Computed values

formula & symmetry & case & theory & remark & result & lab value \\
\hline
cubic copper(I) telluride & - & P = 9 GPa & LDA & - & electronic density of states near the Fermi level (within about 0.2 eV) 0.052 states/eV per atom & - \\
Li2MgSi2O6 & #148 & - & PBE & - & average volume per atom 10.6 A^3/atom & - \\
MnS2 (manganese disulfide) & #227 & FM & PBEsol & - & total magnetic moment per atom 0.93 μB per atom & - \\
PbSi3C4 & #156 & - & PBE & - & calculated E_g^dir 1.044 eV & - \\
InAlB2N4 & #156 & in the unit cell of GaAlB2N4 & LDA & - & electronic density of states near the Fermi level (within about 0.2 eV) 0.260 states/eV per atom & - \\
NbWSe2Te2 & P3m1 & +3% biaxial strain in the (0001) plane, other dimensions held & LDA & - & calculated energy band gap 0.00 eV & - \\
WMoSTe3 & #156 & uniaxial strain ε = -2% along [11-20] & mBJ & doubtful & electron band mass 0.56 m₀ & - \\
CdSe (cadmium selenide) & #154 & - & PBE & - & C44 19.03 GPa & - \\
CdZnTe2 & P3m1 & - & PBE & without LO-TO splitting & highest-frequency Γ mode without LO–TO splitting 183 cm-1 & - \\
CoW3 & #225 & - & PBE & - & total magnetic moment per atom 0.34 μB per atom & - \\
galena (PbS) & Fm-3m & +2.4% uniaxial strain along [001] & GLLB-SC & - & electron band mass 0.20 m₀ & unstrained PbS (halite, Fm-3m): electron mass = 0.16 m_e (density-of-states) \\
MnFePd3Co3 & #10 & - & PBEsol & - & mean Co-site bond distance (CN = 12) 2.601 Å & - \\
ordered MgS0.8Se0.2 & #139 & - & SevenNet-0 (machine-learned potential) & - & frequency of the lowest Γ-point optical mode (negative values denote imaginary frequencies) 73.70 cm-1 & - \\
Ti3MoSi3Ge & #25 & +1.6% biaxial strain parallel to (100) & PBEsol & - & electronic density of states near the Fermi level (within about 0.2 eV) 0.614 states/eV per atom; E_strained − E_unstrained 4.116 meV per atom; mean biaxial stress (tension positive) 2.898 GPa & - \\
In2GaP3 & #119 & -1% biaxial strain parallel to (001) & SevenNet-0 (machine-learned potential) & - & E_strained − E_unstrained 1.438 meV per atom; mean biaxial stress (tension positive) -0.946 GPa & - \\
Li3InF6 & Fm-3m & - & PBEsol & doubtful & directional harmonic mean hole mass ⟨1/m_h*⟩⁻¹ 2.729 m₀ & - \\
W2Mo2S3Se5 & P3m1 & -1.5% biaxial strain in the (0001) plane & GFN1-xTB (tight binding) & doubtful & directional harmonic mean hole mass ⟨1/m_h*⟩⁻¹ 1.218 m₀ & - \\
InBNSb & #156 & - & MACE-MPA-0 (machine-learned potential) & - & bulk modulus B 49 GPa & - \\
Cu4Ga2O7 & #194 & - & SevenNet-l3i5 (machine-learned potential) & without LO-TO splitting & highest-frequency Γ mode without LO–TO splitting 618 cm-1 & - \\
MnFePt6 & #123 & +0.5% biaxial strain parallel to (100) & CHGNet 0.3.0 (machine-learned potential) & - & average volume per atom 15.0 A^3/atom & - \\
AuMgPt4 & #174 & - & PBEsol & - & volumetric mass density 17.96 g cm⁻³; mean nearest-neighbour distance 2.751 Å; lattice parameter a 4.803 Å; c lattice constant 4.636 Å; mean Au-site bond distance (CN = 12) 2.796 Å & - \\
SiO2 (silica) & #152 & P = 9 GPa & non-SCC DFTB (tight binding) & - & average volume per atom 10.3 A^3/atom & SiO2 (P3221) at ambient pressure: volume = 12.56 Å³/atom (298 K, diffraction) \\
B2 TiRu & #221 & - & PBEsol & - & volumetric mass density 8.725 g cm⁻³; mean nearest-neighbour distance 2.641 Å; lattice parameter a 3.049 Å; mean Ti-site bond distance (CN = 8) 2.641 Å & a = 3.07 Å (diffraction) \\
HfPt6Si6 & #191 & - & PET-OMat-S (machine-learned potential) & - & frequency of the lowest Γ-point optical mode (negative values denote imaginary frequencies) -95.21 cm-1 & - \\